Simulation summary

crystal & symmetry & system & experimental value & method & result \\
\hline
orthorhombic GaInNSb & Pmm2 & - & - & LAK & electronic density of states near the Fermi level (within about 0.2 eV) 0.276 states/eV per atom; avg. Fermi velocity v$_{F}$ 7.825 10⁵ m/s \\
SrCaNb2O6 & Fm-3m & - & - & PBEsol & incompressibility 191 GPa \\
rhombohedral AlAgSSe & R3m & under biaxial strain of -1.5% in the (0001) plane & - & PBEsol & cell volume per atom 22.6 Å^3/atom \\
Si3Ge3N8 & R3 & +4.5% uniaxial strain along [0001] & - & PBEsol & total energy per atom referenced to zero strain 25.18 meV/atom; uniaxial stress (+ tensile, − compressive) 17.17 GPa \\
theta-TaN & P-6m2 & - & - & rSCAN & electronic density of states near the Fermi level (within about 0.2 eV) 0.029 states/eV per atom \\
LaRu3Si2 & P6/mmm & +1.2% biaxial strain in the (0001) plane & unstrained LaRu3Si2 (P6/mmm): a = 5.676, c = 3.558 Å (powder XRD at room temperature) & PBEsol & lattice constant a 5.677 angstrom; lattice parameter c 3.532 angstrom; mass density 8.394 g/cm³; average nearest-neighbor distance ⟨d$_{NN}$⟩ 2.554 angstrom; shortest center-to-vertex distance in the Si coordination polyhedron 2.409 angstrom; longest Si–neighbour distance in the first coordination sphere 2.409 angstrom \\
hexagonal TiTa$_{2}$N$_{3}$ & P$\bar{6}$ & - & - & PBEsol & formation energy per atom -1.49 eV/atom \\
La2IrAuSi2 & Imm2 & +3% uniaxial strain along [100], other dimensions held & - & PBEsol & average nearest-neighbor distance ⟨d$_{NN}$⟩ 2.660 angstrom; shortest center-to-vertex distance in the Au coordination polyhedron 2.501 angstrom; longest Au–neighbour distance in the first coordination sphere 2.515 angstrom \\
Ni2GeSi & P4/mmm & - & - & PBE & lattice constant a 2.793 angstrom; lattice parameter c 6.512 angstrom; mass density 7.131 g/cm³; average nearest-neighbor distance ⟨d$_{NN}$⟩ 2.478 angstrom \\
CaLuAl4Ge4 & P2/m & - & - & SevenNet-0 (machine-learned potential) & cell volume per atom 21.1 Å^3/atom \\
monoclinic Ti$_{2}$HfO$_{6}$ & C2 & - & - & PBEsol & cell volume per atom 20.8 Å^3/atom \\
NaCl-type LiH & - & - & - & r2SCAN & calculated minimum direct band gap 3.642 eV \\